First-principles data

Formula, Symmetry, Case, Theory, Remark, Result, expt.
OsTlOCl4, "C2/m, monoclinic", (100)-plane biaxial strain: +1%, r²SCAN+rVV10, -, atomic volume 22 A^3/atom, -
CsKNaAs, P-3m1, -, r²SCAN+D3(BJ), doubtful: it includes the strain energy of another functional's geometry, ΔHf -0.5 eV atom⁻¹, -
Cu2ZnI4, "P-42m, tetragonal", -, hybrid DFT (HSE06), -, atomic volume 32 A^3/atom, -
Sr6GeO8, "Fm-3m, cubic", -, DD-r²SCANH, -, theoretical VBM–CBM gap 4.4 eV, -
TaNi3Al2, "P4/mmm, tetragonal", -, DFT-PBEsol, -, atomic volume 12 A^3/atom, -
BaCuSbSe3, "P2_1/m, monoclinic", -, DFT (r2SCAN), without LO-TO splitting, highest optical phonon frequency at Γ 184 cm^-1, -
InAlP2, "I-42d, tetragonal", -, DFT (LDA), -, lowest optical phonon frequency at Γ (imaginary shown as negative) 80.96 cm^-1, -
Mg3RhAg2, P4/mmm, -, DFT (r2SCAN), -, ρ0 × λ (∥ c) 12.29 10⁻¹⁶ Ω m², -
ZnIn6SiN8, "P-42m, tetragonal", -, DFT (r2SCAN), -, atomic volume 14 A^3/atom, -
H2ScBr5, "P1, triclinic", -, HSE06+D3(BJ), -, atomic volume 25 A^3/atom, -
ZnAlAsSe, "R3m, rhombohedral", -, DD-RSH-CAM, -, theoretical VBM–CBM gap 2.7 eV, -
V2Rh3, Immm, at 16 GPa, hybrid DFT (HSE06), -, density of states within about 0.2 eV of the Fermi energy 0.644 states/eV per atom, -
lonsdaleite Ge, -, under +1.5% shear between [0001] and [11-20], MACE-MPA-0+D3(BJ) (machine-learned potential), without LO-TO splitting, highest optical phonon frequency at Γ 285 cm^-1, "unstrained Ge (4-layer polytype, P63/mmc): highest zone-centre phonon = 299 cm⁻¹ (powder, Raman)"
Lu2Sc2S4Br3Cl, "Fmm2, orthorhombic", -, rVV10, -, atomic volume 26 A^3/atom, -
MgHfIrGa, "F-43m, cubic", -, revTPSS, -, atomic volume 16 A^3/atom, -
TiWPtAl3, "Amm2, orthorhombic", uniaxial [010] strain of -2%, PET-MAD-S 1.6 (machine-learned potential), -, ΔE vs. the undeformed cell 2.049 meV per atom; uniaxial stress (tension positive) -2.178 GPa, -
ZnSiAs2, "R3m, rhombohedral", (11-20)-plane biaxial strain: -1%, DFT-PBEsol, without LO-TO splitting, highest optical phonon frequency at Γ 430 cm^-1, -
Be2Si2BiSb3, "C2, monoclinic", -, TM, doubtful: it includes the strain energy of another functional's geometry, ΔHf 0.2 eV atom⁻¹, -
Si4GeC3, "Cm, monoclinic", -, PET-MAD-S 1.6 (machine-learned potential), -, "frequency of the highest optical mode at Γ in the computed cell 803.4 cm^-1; energy of mixing ΔE_mix (reference states: SiGe and SiC, both in space group C2/m) 97.22 meV per atom", -
FePb2, "I4/mcm, tetragonal", -, TM, -, magnetization M 0.8 μB/atom, -
CsRbPdF4, "Pmmm, orthorhombic", -, SevenNet-l3i5 (machine-learned potential), -, lowest optical phonon frequency at Γ (imaginary shown as negative) 47.73 cm^-1, -
AgGe, Cmcm, -, OFR2, doubtful, average electron speed at the Fermi level 8.956 10⁵ m/s, -
NbMo4Pt2Rh, "P-4m2, tetragonal", -, DFT-PBEsol, without LO-TO splitting, highest optical phonon frequency at Γ 258 cm^-1, -
Li3BrICl, "Cc, monoclinic", (100)-plane biaxial strain: +0.75%, DFT-PBEsol, -, total (electronic + ionic) dielectric constant 5, -
Sn6SiC, P3m1, +1.5% biaxial strain in the (0001) plane, hybrid DFT (HSE06), -, theoretical VBM–CBM gap 0.0 eV, -
PdAu4Sn, "C2/m, monoclinic", (010)-plane biaxial strain: +1.5%, hybrid DFT (HSE06), without LO-TO splitting, highest optical phonon frequency at Γ 138 cm^-1, -
Ni2HfGe2, "I4/mmm, tetragonal", -, DFT-PBEsol, -, ΔHf -0.5 eV atom⁻¹, -
TaIrCu, "Cmcm, orthorhombic", -, hybrid DFT (HSE06), -, lowest optical phonon frequency at Γ (imaginary shown as negative) 58.23 cm^-1, -
CoPt8, "I4/mmm, tetragonal", (001)-plane biaxial strain: +1.5%, DFT-PBEsol, -, "density of states within about 0.2 eV of the Fermi energy 1.376 states/eV per atom; spin polarisation of the electronic states near the Fermi level -34.02 %; largest local spin magnetic moment μ_spin 2.135 Bohr magnetons; ΔE vs. the undeformed cell 5.618 meV per atom; average in-plane normal stress (+ tensile, − compressive) 3.886 GPa", -
LaZr3, "Cmmm, orthorhombic", -, DFT (LDA), -, density of states within about 0.2 eV of the Fermi energy 1.349 states/eV per atom; average electron speed at the Fermi level 3.627 10⁵ m/s, -
NaBrF2, "P6_3/mmc, hexagonal", -, AM05, -, average ε∞ 2.420; long-wavelength index of refraction (isotropic average) 1.556, -
LuPd, "Cmcm, orthorhombic", -, DFT (r2SCAN), -, atomic volume 21 A^3/atom, LuPd (Pm-3m): volume = 20.04 Å³/atom (diffraction)